Simulation summary

r2SCAN+rVV10 gives 3R-NbSe₂ (spin polarization neglected) a formation energy of -0.99 eV atom⁻¹.
r2SCANh predicts that HfO₄₀Sn₁₅Zn₈ (Cm) has a formation energy of -1.82 eV atom⁻¹.
rev-vdW-DF2 predicts that O₈W₂Zr (P3̄m1) has a formation energy of -2.58 eV atom⁻¹.
r2SCAN meta-GGA predicts that Al₄La₃ (Immm) has a formation energy of -0.45 eV atom⁻¹.
r2SCAN meta-GGA predicts that Al₄GdMn (Cmcm) has a formation energy of -0.33 eV atom⁻¹.
r2SCAN meta-GGA gives AlC₄Ti₆ (Pmma) a formation energy of -0.87 eV atom⁻¹.
r2SCAN meta-GGA predicts that Fe₅Pt₃ (Cmmm) has a formation energy of -0.24 eV atom⁻¹.
r2SCAN+rVV10 predicts that Ba₃H₅I (Cmcm) has a formation energy of -0.93 eV atom⁻¹.
r2SCAN+rVV10 gives 2H-Se₂V a formation energy of -0.85 eV atom⁻¹.
r2SCAN meta-GGA gives KPt₃Si (P6/mmm) a formation energy of -0.54 eV atom⁻¹.
r2SCAN+rVV10 gives As₃In₄Se (Pm3̄m) a formation energy of -0.31 eV atom⁻¹.
DFT (PBEsol) predicts that Co₂Ge₃Sm₃ (Cmcm) has a formation energy of -0.71 eV atom⁻¹.
r2SCAN+U gives CrO₆Sr₂Ta (Fm3̄m) a formation energy of -3.21 eV atom⁻¹.
r2SCAN meta-GGA gives CoFe₂PdPt₄ (P4mm) a formation energy of -0.24 eV atom⁻¹.
r2SCAN+U predicts that As₂Mg₂O₇ (C2) has a formation energy of -2.14 eV atom⁻¹.
r2SCAN meta-GGA predicts that AsMg₃₂Nb₁₅O₇₂ (P3) has a formation energy of -2.95 eV atom⁻¹.
r2SCAN+rVV10 gives Ge4SeS3 (P-1) a formation energy of -0.26 eV atom⁻¹.
r2SCAN+rVV10 predicts that Bi₂PdPt₂ (R3̄m) has a formation energy of -0.23 eV atom⁻¹.
r2SCAN meta-GGA gives Gd₃O₁₂Y₅ (P1) a formation energy of -3.81 eV atom⁻¹.
r2SCAN+U+rVV10 gives In₂O₇V₂ (Fd3̄m) a formation energy of -2.17 eV atom⁻¹.
Experiment gives CuS2Tl (I-42d) a formation enthalpy of -98.61 kJ/mol (298 K, EMF with liquid electrolyte). r2SCANh predicts that chalcopyrite CuS₂Tl has a formation energy of -0.34 eV atom⁻¹.
r2SCAN meta-GGA gives V2Rh5Ge (Pbam) a formation energy of -0.49 eV atom⁻¹.
r2SCAN meta-GGA predicts that Ba5OS4 (I4) has a formation energy of -2.44 eV atom⁻¹.
HSE06 hybrid DFT predicts that BiO₆Pr₃ (Ia3̄) has a formation energy of -2.81 eV atom⁻¹.